caesium uranate (Cs2UO4) (I4/mmm, tetragonal), (001)-plane biaxial strain: +0.75% by optB88-vdW → volume 21 Å3/atom
MoRb4S4 (P-43m, cubic) by MACE-MPA-0 (machine-learned potential) (remark: without LO-TO splitting) → highest Γ-point phonon frequency 307 cm^-1
Nb2GaC (R3m) by r2SCAN+SOC → D(E) averaged from about 0.2 eV below to about 0.2 eV above E_F 0.381 states/eV per atom, average v_F 4.970 10⁵ m/s
Cu2GeS4Sr (P3221, trigonal) by r2SCAN meta-GGA → median optical transition energy 5.372 eV
Al12CoNi (P-1, triclinic), uniaxially strained by +2.4% along [001] by DFT (PBEsol) → volume 15 Å3/atom
hexagonal C40 titanium disilicide by MS0 → ΔE_f -0.3 eV atom⁻¹; vs measured: TiSi2 (Fddd): formation enthalpy -42.9 kcal/mol (298 K)
CuNiO2 (I4122, tetragonal) by HISS → calculated band gap 0.0 eV; vs measured: CuNiO2 (phase not stated): band gap 2.4 eV (sol-gel film on p-Si)
Ba2Ge4NiPtRu2 (P-4m2, tetragonal), (001)-plane biaxial strain: +1.5% by r2SCAN meta-GGA → D(E) averaged from about 0.2 eV below to about 0.2 eV above E_F 0.375 states/eV per atom, average in-plane stress (tensile positive) 1.812 GPa
EuGa3Os (Pm-3m, cubic) by PBE+U → unit-cell parameter a 6.567 angstrom
AlC2W2Zr (P63/mmc, hexagonal), in the unit cell of TiW2AlC2 by r2SCAN meta-GGA → nearest-neighbor distance averaged over all atoms 2.220 angstrom, average nearest-neighbor distance at the 6-coordinate Zr site 2.243 angstrom
Al2IrRh3W2 (Cmmm, orthorhombic) by SCAN → D(E) averaged from about 0.4 eV below to about 0.4 eV above E_F 0.299 states/eV per atom
As2BiCd4K4Sb (I4mm, tetragonal), (110)-plane biaxial strain: -2.4% by HSE06 hybrid DFT → calculated band gap 0.5 eV
Zr3NbAl2C2 (P3m1), on the lattice of Zr3NbIn2C2 by DFT (PBEsol) → D(E) averaged from about 0.2 eV below to about 0.2 eV above E_F 0.384 states/eV per atom, isotropic shear modulus μ (Hill approximation) 85.76 GPa, polycrystalline Young's modulus (Hill) 203.0 GPa, C11 229.2 GPa, C12 40.69 GPa, C13 58.74 GPa
C2HfTi2 (P3m1, trigonal) by PET-OMat-S (machine-learned potential) → volume 13 Å3/atom
B3In2N5 (I-4m2, tetragonal), P = 2 GPa by LAK → average electron effective mass 0.25 m₀
BaIrMgSr (R3m, rhombohedral) by r2SCAN meta-GGA → volume 37 Å3/atom
Mg3N4W (C2/m, monoclinic), (001)-plane biaxial strain: -0.5% by HSE06 hybrid DFT → unit-cell parameter a 8.870 angstrom, b-axis length 7.087 angstrom, length of lattice vector c 6.105 angstrom, volumetric mass density 5.414 g/cm^3, nearest-neighbor distance averaged over all atoms 1.956 angstrom, min. W–1NN distance 1.870 angstrom
AlMoNb2 (Fm-3m, cubic) by LDA+SOC → calculated band gap 0.0 eV
C8H28F6N2O4V2 (P-1, triclinic) by HSE06+D3(BJ) → magnetic moment per atom 0.0 μB/atom
C12H16NiO2Se8 (P-1) by LDA+U (remark: doubtful: the gap is so narrow that the bands may be inverted) → hole conductivity effective mass (directional harmonic mean) 2.066 m₀
HfIr3Ta2Zn6 (Cmm2, orthorhombic) by PET-OMat-S (machine-learned potential) → bulk elastic modulus 133 GPa
hafnium(IV) oxide (HfO2) (Pca21, orthorhombic) by HLE16 → calculated lowest direct band-gap energy E_dir 4.566 eV; vs measured: HfO2 (monoclinic, P21/c): smallest direct gap 5.61 eV (powder, 300 K, diffuse reflectance)
MoNbTa4 (C2/m, monoclinic) by HSE06 hybrid DFT → bulk elastic modulus 209 GPa
O2Y (C2/m, monoclinic) by DFT (PBEsol) → ΔE_f -3.1 eV atom⁻¹
BaPb2Te3 (P-3m1, trigonal), (0001)-plane biaxial strain: -0.5% by DFT (PBEsol) → volume 36 Å3/atom
rhombohedral lithium metaniobate (R3c, rhombohedral) by DFT-LDA → calculated band gap 3.4 eV; vs measured: optical gap 3.72 eV (single crystal, undoped)
Cu3NiTi8 (P4/mmm, tetragonal) by DFT-LDA → D(E) averaged from about 0.4 eV below to about 0.4 eV above E_F 0.820 states/eV per atom
Hf2CoCu3Al2 (P3m1), +0.8% uniaxial strain along [11-20] by HSE06 hybrid DFT → D(E) averaged from about 0.2 eV below to about 0.2 eV above E_F 0.406 states/eV per atom, strain energy 0.557 meV/atom, uniaxial stress σ (positive in tension) 1.496 GPa
monoclinic ZrO2 (P21/c), +3% shear strain between [010] and [100] by HSE06 hybrid DFT (remark: doubtful) → hole conductivity effective mass (directional harmonic mean) 2.473 m₀
CuAlF4 (P-43m) by DFT-LDA → average electron effective mass 0.51 m₀
Al4InNSb4 (R3m, rhombohedral) by DFT (PBEsol) → calculated band gap 0.0 eV
C10H6S2 (P-1, triclinic) by PET-OMat-S (machine-learned potential) (remark: doubtful: it includes the strain energy of another functional's geometry) → ΔE_f 0.0 eV atom⁻¹